Calculations on CrFe2Ru (space group I-4m2) with r2SCAN (remark: doubtful) yield a volume per atom of 13 Å3/atom.

In experiments on Cu3Sn (Cmcm), the volume is 14.28 Å³/atom (293 K, diffraction). Calculations on Cu3Sn (space group P63/mmc) with r2SCAN yield a volume per atom of 14 Å3/atom.

With PBEsol, we obtain for Sr2LiAgIn4Sn2 (space group Aem2) (periodic 2/2 multilayer) a volume per atom of 26 Å3/atom.

Calculations on GeIBr (space group P-3m1) (periodic 2/2 multilayer) with r²SCAN+rVV10 yield a volume per atom of 32 Å3/atom.

Calculations on LiTaFeSn (space group F-43m) with PBEsol yield a volume per atom of 14 Å3/atom.

In experiments on YRh (Pm-3m), the volume is 19.77 Å³/atom (diffraction). With HSE06, we obtain for YRh (space group P63/mmc) a volume per atom of 22 Å3/atom.

Calculations on Nb3Ti2Mo2 (space group R-3m) with r²SCAN+D3(BJ) yield a volume per atom of 17 Å3/atom.

Calculations on Cu4TiGeSe6 (space group Cm) with PET-MAD-S 1.6 (machine-learned potential) yield a volume per atom of 22 Å3/atom.

Calculations on Sr2LiCuP2 (space group Pmm2) (periodic 1/1 multilayer) with HSE06 yield a volume per atom of 22 Å3/atom.

With HSE06, we obtain for ordered CuAl0.5Ga0.5S2 (space group I-4) (periodic 1/1 multilayer) a volume per atom of 19 Å3/atom.

With MACE-MPA-0 (machine-learned potential), we obtain for V2CoIrNi2Si6 (space group Pm) (periodic 1/1 multilayer) a volume per atom of 14 Å3/atom.

With r2SCAN, we obtain for SrPtSi2Ge (space group I4mm) a volume per atom of 19 Å3/atom.

With SOGGA, we obtain for ordered TiMg0.5Zn0.5Ga (space group P-6m2) (periodic 1/1 multilayer) a volume per atom of 16 Å3/atom.

Calculations on V3Mo3Sn2 (space group R32) (periodic 1/1 multilayer) with PBEsol yield a volume per atom of 15 Å3/atom.

Calculations on Pb2CdSnSe2S2 (space group Pm) (periodic 1/1 multilayer) with MACE-MPA-0 (machine-learned potential) yield a volume per atom of 26 Å3/atom.

With PBEsol, we obtain for Li2TiCrSe4 (space group P2/m) a volume per atom of 18 Å3/atom.

With PET-OMat-S (machine-learned potential), we obtain for CoNiCuSn (space group Amm2) (1 + 1 superlattice) a volume per atom of 13 Å3/atom.

Calculations on Zr8NiPtAlGa (space group P4) (periodic 2/2 multilayer) with PBEsol yield a volume per atom of 19 Å3/atom.

With PBEsol, we obtain for SmSc2Pd3 (space group P4/mmm) a volume per atom of 19 Å3/atom.

When LaAlO3 (Pm-3m) is measured, the volume is 11.08 Å³/atom (diffraction). With PBEsol, we obtain for cubic perovskite lanthanum aluminum oxide a volume per atom of 11 Å3/atom.

With PET-OMat-S (machine-learned potential), we obtain for CaRhSi (space group P4/nmm) a volume per atom of 20 Å3/atom.

Calculations on TiCoCu (space group Cmcm) with r2SCAN yield a volume per atom of 12 Å3/atom.

As measured, BiTaO4 (Pnna) has a volume of 13.72 Å³/atom (diffraction). Calculations on BiTaO4 (bismuth orthotantalate) (space group P2/c) with PBEsol yield a volume per atom of 13 Å3/atom.

With r²SCAN+D3(BJ), we obtain for CuSF (space group C2/m) a volume per atom of 14 Å3/atom.